Calculated properties

Compound, Space group, experiment, Functional, Result
La2Mg2Co15, R-3m, -, "the learned potential PET-OMATPES, at its own relaxed structure and not DFT's", mean atomic volume of the MLFF-optimized structure 13.84 Å³ per atom; formation energy ΔEf with structures relaxed and evaluated by a machine-learned interatomic potential 0.032 eV atom⁻¹; energy relative to competing phases from a machine-learning potential at its own optimized geometries 87 meV/atom
PbO, P6_3/m, -, r²SCAN+rVV10, magnetization M 0.00 Bohr magnetons per atom
Y2PtSi3, P6/mmm, -, r2SCAN meta-GGA, E_f -1.09 eV atom⁻¹
Ba2SiO3(CO3), P1, -, r2SCAN meta-GGA, atomic volume 16.0 Å³ per atom
Fe(OH)2, P-3m1, "ordered moment 3.5 μB (for Fe, 10 K, neutron powder diffraction)", r2SCAN meta-GGA, maximum local magnetic moment 3.49 Bohr magnetons; magnetisation μ0M 0.00 T; ferromagnetic stabilization energy relative to the lowest competing magnetic order -1 meV per magnetic atom
Li2BeTiO4, Pc, -, GW (G₀W₀@r²SCAN), theoretical VBM–CBM gap 7.75 eV
BiCrO3, Pnma, "BiCrO3 (C2/c): saturation moment per atom 0.01 μB (in a saturating field, approximate weak net moment of antiferromagnet, below 120 K); BiCrO3 (monoclinic distorted perovskite, C2/c): ordered moment 2.55 μB (powder, for Cr, neutron diffraction)", r²SCAN+U, maximum local magnetic moment 2.43 Bohr magnetons; magnetisation μ0M 0.00 T; ferromagnetic stabilization energy relative to the lowest competing magnetic order -11 meV per magnetic atom
cubic CsTaO3, -, -, r2SCAN meta-GGA, magnetization M 0.00 Bohr magnetons per atom